HSE06+D3 run on orthorhombic CuPt₃O₆ (Cmmm) finished: calculated band gap = 0.20 eV
r2SCAN+rVV10 run on monoclinic KEuGeS₄ (P2₁) finished: volume per atom = 25.6 A^3/atom [observed: volume = 25.33 Å³/atom (167 K, diffraction)]
r2SCAN+rVV10 run on hexagonal LaPdAs (P6₃/mmc) finished: density = 8.01 g/cm^3, decomposition energy (negative if stable) = -54 meV per atom, E_coh = 5.31 eV/atom, DOS at EF = 0.12 per eV per atom
r2SCANh run on orthorhombic CsFeO₂ (Ima2) finished: largest local moment = 3.64 μB, magnetisation μ0M = 0.00 T, min(E_non-FM) − EFM = -384 meV per magnetic atom [observed: CsFeO2 (Pbca): ordered moment = 3.9 μB (for Fe, neutron powder diffraction)]
DFT-r2SCAN run on Mn2Fe2PdZn (Cm) finished: net magnetic moment μ = 0.00 μB per atom
DFT-r2SCAN run on tetragonal Y₂VO₄(AsO₄) (I4̄m2) finished: volume per atom = 13.2 A^3/atom
r2SCAN+rVV10 run on CsPSO6 (P1) finished: rigidity modulus = 10 GPa, elastic modulus = 25 GPa
DFT-HSE06 run on rhombohedral PdF₃ (R3̄) finished: calculated band gap = 2.78 eV
DFT-r2SCAN run on orthorhombic LaRh₃Si₂ (Imma) finished: net magnetic moment μ = 0.00 μB per atom
DFT-PBEsol run on cubic Ti₃SbH (Pm3̄m) finished: volume per atom = 13.8 A^3/atom
DFT-r2SCAN run on orthorhombic La₂Cr₃O₁₂ (C222) finished: net magnetic moment μ = 0.00 μB per atom
DFT-r2SCAN run on double perovskite Sr₂ScTaO₆ (P2₁/c) finished: density = 6.30 g/cm^3, decomposition energy (negative if stable) = -76 meV per atom, E_coh = 6.76 eV/atom
r2SCAN+U run on tetragonal CaCrO₂ (P4/mmm) finished: net magnetic moment μ = 0.00 μB per atom
DFT-r2SCAN run on tetragonal MnSn₂O₆ (P4₂/mnm) finished: largest local moment = 2.55 μB, magnetisation μ0M = 0.35 T, min(E_non-FM) − EFM = 1 meV per magnetic atom
r2SCAN+U run on monoclinic LiFeF₃ (Cc) finished: density = 3.72 g/cm^3, decomposition energy (negative if stable) = 29 meV per atom
DFT-r2SCAN run on monoclinic NaCoSi₂O₆ (C2/c) finished: net magnetic moment μ = 0.00 μB per atom
G0W0 with the Wannier-Mott model (from r2SCAN) run on rhombohedral Li₄SrP₂ (R3̄m) (remark: with the Wannier-Mott model standing in for that equation, estimated for the indirect exciton, with the direct one at 2.86 eV) finished: calculated optical gap E_opt from G_0W_0 plus the Bethe-Salpeter equation = 2.05 eV
DFT-r2SCAN run on monoclinic Ag₂FeCrO₄ (P2/m) finished: density = 6.63 g/cm^3, decomposition energy (negative if stable) = 18 meV per atom, E_coh = 4.55 eV/atom
DFT-r2SCAN run on tetragonal Ba₂HfSnO₆ (P4/mmm) finished: net magnetic moment μ = 0.00 μB per atom
DFT-r2SCAN run on CrTiP2N6 (C2/c) finished: volume per atom = 9.6 A^3/atom
r2SCAN+U run on rhombohedral NiMnAl₂O₆ (R3) finished: largest local moment = 2.67 μB, min(E_non-FM) − EFM = -3.4 meV per magnetic atom
BEEF-vdW run on cubic Mn₂MoAl (Fm3̄m) finished: calculated band gap = 0.00 eV
DFT-r2SCAN run on tetragonal BaLa₂CoS₅ (I4/mcm) finished: volume per atom = 24.1 A^3/atom [observed: volume = 23.61 Å³/atom (diffraction)]
DFT-r2SCAN run on hexagonal Lu₂ScBi₃ (P6₃/mcm) finished: ΔEf = -0.88 eV/atom